Simulation summary

In the lab, LaCuOTe (P4/nmm) shows a = 4.178 Å (single crystal, 153 K, single-crystal X-ray diffraction). With vdW-DF2, we obtain for LaCuOTe (P4/nmm) a unit cell dimension a of 4.296 angstrom and a lattice constant c of 9.845 angstrom.

In experiments on ScF3 (Pm-3m), the refractive index is 1.401 (at 589 nm). With BLYP, we obtain for cubic ScF3 (remark: of the electrons alone, at long wavelengths) an index of refraction of 1.49 and a birefringence magnitude of 0.000.

When Er2S3 (P21/m) is measured, the band gap is 2.58 eV (monoclinic, single crystal). Calculations on delta-Er2S3 (P21/m) (at the r²SCAN equilibrium geometry) with r2SCANh (remark: 4f levels left out) yield a computed band gap E_g of 2.37 eV.

Experimentally, Ti2O3 (R-3c) has a bulk modulus of 206 GPa (powder, synchrotron X-ray diffraction in a diamond anvil cell). Calculations on corundum-type Ti2O3 (R-3c) with PBE0 yield a bulk modulus B_0 of 204 GPa.

With optB86b-vdW, we obtain for chalcopyrite MnGeP2 a unit cell dimension a of 5.515 angstrom and a lattice constant c of 10.498 angstrom.

Experimentally, MgF2 (P42/mnm) has a band gap of 12.2 eV. With revPBE, we obtain for rutile MgF2 a computed direct band gap of 6.85 eV.

When NaI (Fm-3m) is measured, the volume is 33.90 Å³/atom (diffraction). Calculations on NaI (Fm-3m) with revPBE+D3 yield a volume of 31.9 Å3/atom.

In the lab, KNiF3 (Pm-3m) shows a band gap of 6.2 eV (cubic perovskite, approximate value). With r2SCAN+D4, we obtain for perovskite KNiF3 a computed direct band gap of 3.26 eV.

Measurements on KBH4 (P42/nmc) find a volume of 12.01 Å³/atom (diffraction). Calculations on KBH4 (P42/nmc) with r2SCAN+D3 yield a volume of 11.6 Å3/atom.

When Sr2CuO2Cl2 (I4/mmm) is measured, a = 3.972, c = 15.613 Å (K2NiF4-type body-centred tetragonal, 300 K, neutron diffraction). Calculations on Sr2CuO2Cl2 (I4/mmm) with DFT-r2SCAN yield a unit cell dimension a of 3.959 angstrom and a lattice constant c of 15.792 angstrom.

In the lab, ZrS2 (P-3m1) shows a formation enthalpy of -573 kJ/mol, or -1.98 eV/atom (powder, assessed value from the OECD NEA thermochemical review). Calculations on 1T-ZrS2 (P-3m1) with PBE+D3 yield a heat of formation of -1.59 eV per atom.

Calculations on orthorhombic WTe2 with PBE+U yield a spin moment per W atom of 2.69 μ_B.